Simulation summary

- HfTaTi2N2 in Pm: r²SCAN average distance from the Ta site to its 3 nearest neighbors 2.163 Å
- MgCdZn2Te4 in P-42m: SevenNet-0 (machine-learned potential) (remark: without LO-TO splitting) highest-frequency Γ mode without LO–TO splitting 240 cm^-1
- VHfTaC3 in Imm2: GGA-PBEsol wavenumber of the lowest-lying optical phonon at the Brillouin zone centre (negative if imaginary) 147.6 cm^-1
- Ta2HfAsP2 in Amm2: r²SCAN electron-phonon mass enhancement parameter λ 0.451, electron mean free path λ (300 K) 3.599 nm
- alpha-GeSe, biaxially strained by -1.5% in the (001) plane: BEEF-vdW (remark: without LO-TO splitting) highest-frequency Γ mode without LO–TO splitting 229 cm^-1 [measured: unstrained GeSe (gamma, hexagonal layered, P63mc): highest zone-centre phonon 269 cm⁻¹ (Raman spectroscopy)]
- Sb3GaN2As2 in Amm2: HSE wavenumber of the lowest-lying optical phonon at the Brillouin zone centre (negative if imaginary) -164.0 cm^-1
- HfTiSn2C4 in P3m1: r2SCAN+rVV10 E_f 0.19 eV per atom
- In4Al3P6Bi in Cm: PET-MAD-S 1.6 (machine-learned potential) (remark: without LO-TO splitting) highest-frequency Γ mode without LO–TO splitting 430 cm^-1
- TiNiCuAl in P-6m2: r²SCAN volume 13.4 Å³ per atom
- Ca2CdSeO6 in R-3: GGA-PBEsol average electron effective mass 0.50 m₀
- Ga2AlNP2 in Imm2: r²SCAN longest N–X distance (X = first-shell neighbor) 2.100 Å
- B20 NiSi in P213: GGA-PBEsol volume 11.1 Å³ per atom [measured: NiSi (Pnma): volume 12.09 Å³/atom (diffraction)]
- Co2AlSi2 in P-3m1, biaxially strained by +2% in the (0001) plane: HSE D(E) averaged from about 0.2 eV below to about 0.2 eV above E_F 0.238 states/eV per atom, strain-induced change in total energy 10.83 meV/atom, mean in-plane stress σ_∥ (positive = tensile) 7.095 GPa
- MgZn2S2Se in I-4m2: HSE calculated VBM–CBM gap 3.17 eV
- AgIn2S3I in Cm: HSE average distance from the In site to its 4 nearest neighbors 2.515 Å
- As3BN4 in P-43m, in the In3BN4 lattice: rev-vdW-DF2 wavenumber of the lowest-lying optical phonon at the Brillouin zone centre (negative if imaginary) -186.3 cm^-1